Calculated properties

r2SCAN run on LaFe4Al8 (I4/mmm), spins ferromagnetic finished: E_f = -0.35 eV/atom
PBEsol run on Ba2PdAu3Ga4 (P-4m2) finished: E_f = -0.63 eV/atom
PBEsol run on RuInF6 (R-3m) (remark: not the ground state) finished: E_f = -1.78 eV/atom
r2SCAN0 run on BaSrIn2Al2Te8 (P422) finished: computed direct band gap = 2.642 eV
HSE06 run on Ti3CrCN (Amm2), all spins aligned parallel finished: density of states within about 0.4 eV of the Fermi energy = 0.308 states/eV per atom, spin polarization near the Fermi level = -15.46 %, largest on-site spin moment = 1.737 μ_B
r2SCAN run on silver tetrathioarsenate (Pmn21), biaxial ε_∥ = +2%, (100) plane finished: computed direct band gap = 0.750 eV
r2SCAN run on Fe2Pd3Pt3 (Fmmm) finished: E_f = -0.23 eV/atom
MGGAC run on PtZn2Ge (P63/mmc) finished: density of states within about 0.2 eV of the Fermi energy = 0.179 states/eV per atom
PBEsol run on ZrPd5Ga (P4/mmm), +2% [001] uniaxial strain finished: volume per atom = 15.9 Å^3/atom
r2SCAN run on Hf4CrN5 (R-3m) finished: lattice constant a = 3.159 angstrom, lattice constant c = 38.06 angstrom, calculated density = 12.66 g cm⁻³, average nearest-neighbor distance = 2.210 angstrom
LDA run on PtNi2In (I-4m2) finished: density of states within about 0.2 eV of the Fermi energy = 1.278 states/eV per atom, avg. Fermi velocity v_F = 2.321 10⁵ m/s
vdW-DF2 run on K3AuSn4 (Pmmn), at 1 GPa finished: computed energy band gap = 0.46 eV
AM05 run on iron monoaluminide (Pnma) finished: density of states within about 0.2 eV of the Fermi energy = 0.763 states/eV per atom, spin polarization near the Fermi level = -41.77 %, largest on-site spin moment = 1.868 μ_B [experiment: FeAl (Pm-3m): ordered moment = 0 μB (for Fe)]
PET-OMat-S (machine-learned potential) run on LaBiTe (P4/nmm) finished: bulk modulus B_0 = 49 GPa
PBEsol run on Pt7Al (Fm-3m) finished: bulk modulus B_0 = 270 GPa
HISS run on Cr3Hf2Ta3C8 (P2/m), +4.5% [001] uniaxial strain finished: magnetization M = 0.50 μB/atom